Simulation summary

Task: estimate the r²SCAN result for Mg3SeTe2 (C222).
Answer: formation energy per atom -1.07 eV per atom

Task: estimate the MACE-MPA-0 (machine-learned potential) result for ordered CuIn0.5Ga0.5O2 (C2/m) (at 5 GPa).
Answer: lowest zone-center optical phonon frequency (negative if imaginary) 84.16 cm-1

Task: estimate the GGA-PBE result for YTiAl2O6 (I-42m).
Answer: mean atomic volume 9.9 A^3/atom

Q: What does r²SCAN+D3(BJ) give for Mg4NSbCl2 (I-4m2)?
A: The average electron effective mass is 0.23 m₀.

Q: What does r²SCAN+D3(BJ)-ATM give for TaZrS3Te (P3m1) (using the TaMoS3Te cell parameters)?
A: The DOS within ~0.2 eV of EF is 0.777 states/eV per atom.

Q: What does PET-MAD-S 1.6 (machine-learned potential) give for ordered In0.5Al0.5BP2 (R3m)?
A: The C44 is 43.20 GPa, the Poisson's ratio νH in the Hill approximation is 0.266, the Vickers hardness HV from an empirical formula is 8.167 GPa, the vL (polycrystal) is 6.946 km/s, the S-wave velocity of the polycrystalline material is 3.922 km/s and the θD from the mean sound velocity is 505.5 K.

Q: What does GGA-PBE give for KNiPS4 (P4_2/mnm) (+2% biaxial strain parallel to (001)) (remark: doubtful)?
A: The harmonic mean of the directional hole effective masses is 4.622 m₀.

Q: What does PBE0@PBE give for Hg3Bi2S2Cl8 (C2/m) (-2% biaxial strain in the (001) plane)?
A: The calculated min. direct gap is 4.992 eV.
Experimentally, unstrained Hg3Bi2S2Cl8 (C2/m) has a band gap of 3.26 eV (optical measurement).

Q: What does GGA-PBE give for NaLiNbO2 (P3m1) (at 7.5 GPa)?
A: The DOS within ~0.2 eV of EF is 0.332 states/eV per atom.

Task: estimate the GGA-PBEsol result for Li2PdO2 (Immm).
Answer: lowest zone-center optical phonon frequency (negative if imaginary) 224.6 cm-1 and relative permittivity εr (electronic contribution, averaged over directions) 5.475

Task: estimate the GGA-PBEsol result for ordered Sn0.5Ge0.5O2 (P2/c) (biaxially strained by -3.6% in the (100) plane, cell otherwise fixed).
Answer: E(ε) − E(0) 43.39 meV/atom and direction-averaged in-plane stress σip (positive for tension) -19.76 GPa

Q: What does GGA-PBEsol give for NdPt2Si2 (I4/mmm)?
A: The ρ_calc is 11.44 g/cm3, the nearest-neighbor distance averaged over all atoms is 2.559 Å, the length of lattice vector a is 4.105 Å, the lattice parameter c is 10.17 Å and the mean bond length between the Pt site and its 4 nearest neighbours is 2.461 Å.

Task: estimate the WC result for simple cubic Ge.
Answer: DOS within ~0.2 eV of EF 0.484 states/eV per atom and average electron speed at the Fermi level 14.13 10⁵ m/s

Q: What does GGA-PBEsol give for Mg4GeBr4 (P-43m)?
A: The mean atomic volume is 29.0 A^3/atom.

Task: estimate the PET-OMat-S (machine-learned potential) result for a nanosheet of MgC12 (remark: without LO-TO splitting).
Answer: ω_max(Γ) 1546 cm-1

Q: What does r²SCAN+D3(BJ) give for Cd2SnMgO4 (P4mm)?
A: The calculated min. direct gap is 1.300 eV.